Relaxed structures from a DFT study of interstitial C in HfSiO4 (I41/amd)

They can include metastable forms and reference structures, such as a clean host or a free molecule. Learned potentials proposed many of the starting structures, and made any amorphous part.

A periodic cell (CHf16O64Si16), relaxed in r2SCAN with forces of up to 0.27 eV/Å left:
97
Lattice="6.5812 -6.5812 5.9708 6.5812 6.5812 5.9708 -6.5812 -6.5812 5.9708" pbc="T T T"
O 1.181 -1.725 2.646
O -1.237 -1.614 2.648
Si -0.021 -1.659 3.727
Hf 3.331 1.711 3.835
O 3.248 -2.863 4.183
O 3.221 -0.397 4.186
O -0.045 -2.868 4.819
O 0.004 -0.435 4.802
Hf -0.049 -4.935 5.237
Si 3.252 -1.627 5.24
O -4.603 -4.614 5.478
O 2.027 -4.933 5.646
O 4.467 -4.924 5.627
O -2.152 -4.842 5.608
O 2.061 1.678 5.644
O 4.492 1.657 5.67
O 2.042 -1.648 6.325
O 4.479 -1.621 6.311
Si -3.445 -4.699 6.585
Si 3.254 -4.919 6.71
Hf -0.026 -1.651 6.717
Hf 6.554 -1.641 6.712
Si 3.265 1.658 6.736
Hf 6.578 4.93 6.719
O 6.603 -6.14 7.096
O -0.044 -3.72 7.133
O 6.564 -3.706 7.144
O 6.578 0.427 7.125
O 6.538 2.853 7.132
O -0.02 -6.152 7.158
C -3.655 -6.286 7.469
O 3.285 -6.13 7.794
O -3.29 -3.695 7.836
O 3.281 -3.702 7.783
O 3.255 0.436 7.8
O 3.27 2.883 7.795
O -2.481 -6.297 8.008
Hf -3.301 -8.285 8.23
Hf 3.283 -8.195 8.208
Si -0.017 -4.92 8.23
Si 6.608 -4.941 8.197
Hf 3.268 -1.636 8.215
Si 6.551 1.639 8.212
O -1.189 -8.385 8.613
O 1.223 -8.218 8.636
O 1.192 -1.655 8.627
O -1.244 -1.631 8.63
O 5.344 -1.618 8.623
O 7.782 -1.63 8.626
O 7.862 -4.972 9.243
O 1.227 -4.921 9.28
O 5.395 -4.947 9.286
O 5.33 1.631 9.286
O 7.762 1.641 9.299
O -1.18 -4.813 9.377
Si -0.007 -8.239 9.702
Hf 3.294 -4.918 9.682
Si -0.023 -1.64 9.708
Si 6.56 -1.636 9.704
Hf 3.248 1.685 9.662
Hf 9.828 1.661 9.703
O 3.316 -9.39 10.076
O 3.28 -6.971 10.119
O 3.318 -2.85 10.073
O 9.854 -2.833 10.146
O 9.845 -0.405 10.115
O 3.229 -0.398 10.154
O -0.044 -9.429 10.804
O -0.033 -6.997 10.759
O 6.585 -2.871 10.761
O -0.04 -2.848 10.794
O -0.004 -0.411 10.771
O 6.539 -0.426 10.796
Hf -0.065 -11.502 11.159
Si 3.277 -8.197 11.183
Hf 0.011 -4.918 11.207
Hf 6.567 -4.944 11.183
Si 3.263 -1.664 11.186
Si 9.851 -1.605 11.212
O 2.071 -4.922 11.594
O 4.5 -4.923 11.599
O 2.018 -1.828 12.205
O 2.055 -8.23 12.261
O 4.483 -8.216 12.275
O 4.484 -1.681 12.26
O 8.631 -1.617 12.281
O 11.075 -1.613 12.277
Si 3.28 -4.939 12.676
Hf 6.557 -1.657 12.698
O 6.533 -6.161 13.078
O 6.568 -3.736 13.064
O 3.266 -6.16 13.749
O 3.267 -3.755 13.783
Hf 3.27 -8.192 14.188
Si 6.534 -4.942 14.152
O 5.323 -4.936 15.243
O 7.757 -4.947 15.207

A periodic cell (CHf16O64Si16, charge +1, atomic moments summing to 0.7 μB), relaxed in r2SCAN with forces of up to 0.25 eV/Å left:
97
Lattice="6.5812 -6.5812 5.9708 6.5812 6.5812 5.9708 -6.5812 -6.5812 5.9708" pbc="T T T"
O -1.22 -1.732 2.61
O 1.222 -1.737 2.618
Si 0 -1.615 3.69
Hf 3.309 1.662 3.745
O 3.316 -2.866 4.14
O 3.274 -0.427 4.125
O -0.004 -0.368 4.747
O -0.003 -2.82 4.801
Hf 0.001 -4.894 5.227
Si 3.294 -1.642 5.209
O 4.553 -4.965 5.639
O -4.537 -4.942 5.623
O -2.092 -4.938 5.639
O 2.1 -4.941 5.638
O 4.521 1.624 5.628
O 2.084 1.62 5.672
O 2.076 -1.629 6.279
O 4.514 -1.644 6.289
Hf 6.582 4.647 6.583
Si -3.319 -4.934 6.708
Si 3.325 -4.936 6.712
Hf -0.003 -1.643 6.67
Hf 6.58 -1.646 6.688
Si 3.312 1.632 6.723
O 6.696 -6.417 6.838
O 0 -6.136 7.107
O 0.001 -3.713 7.11
O 6.573 -3.739 7.077
O 6.579 0.359 7.145
O 6.582 2.734 7.09
O -3.39 -6.144 7.799
O 3.392 -6.14 7.81
O -3.297 -3.718 7.784
O 3.294 -3.715 7.782
O 3.325 0.422 7.805
O 3.314 2.858 7.788
C 6.575 -6.22 8.027
Hf -3.294 -8.238 8.196
Hf 3.291 -8.234 8.199
Si -0.003 -4.928 8.187
Hf 3.282 -1.651 8.198
Si 6.582 1.567 8.224
Si 6.555 -4.468 8.489
O -1.22 -8.214 8.603
O 1.218 -8.213 8.604
O -1.224 -1.691 8.562
O 1.216 -1.683 8.564
O 5.372 -1.687 8.634
O 7.788 -1.686 8.63
O -1.22 -4.961 9.264
O 1.211 -4.959 9.266
O 5.368 1.641 9.29
O 7.795 1.64 9.292
O 7.831 -4.577 9.436
O 5.305 -4.539 9.462
Si -0.005 -1.68 9.624
Si -0.002 -8.241 9.671
Hf 3.259 -4.916 9.725
Si 6.582 -1.6 9.723
Hf 3.304 1.645 9.698
Hf 9.861 1.642 9.698
O 3.271 -9.443 10.103
O 3.303 -7.005 10.098
O 3.232 -2.854 10.11
O 9.919 -2.857 10.115
O 3.283 -0.423 10.105
O 9.878 -0.427 10.102
O -0.002 -9.458 10.743
O -0.004 -2.926 10.703
O -0.015 -0.452 10.651
O -0.003 -7.04 10.766
O 6.581 -0.368 10.768
O 6.592 -2.773 10.86
Hf 0.007 -11.513 11.07
Si 3.285 -8.223 11.178
Hf -0.003 -5.019 11.154
Si 3.278 -1.639 11.18
Si 9.885 -1.637 11.182
Hf 6.576 -4.877 11.292
O 2.053 -4.957 11.602
O 4.49 -4.964 11.653
O 2.05 -1.68 12.242
O 11.117 -1.66 12.243
O 2.063 -8.23 12.257
O 4.5 -8.212 12.25
O 4.486 -1.622 12.271
O 8.68 -1.616 12.276
Si 3.261 -4.952 12.699
Hf 6.581 -1.605 12.679
O 6.578 -6.152 13.096
O 6.581 -3.705 13.114
O 3.248 -6.162 13.778
O 3.265 -3.727 13.765
Hf 3.293 -8.233 14.166
Si 6.579 -4.938 14.166
O 5.358 -4.927 15.232
O 7.803 -4.929 15.229
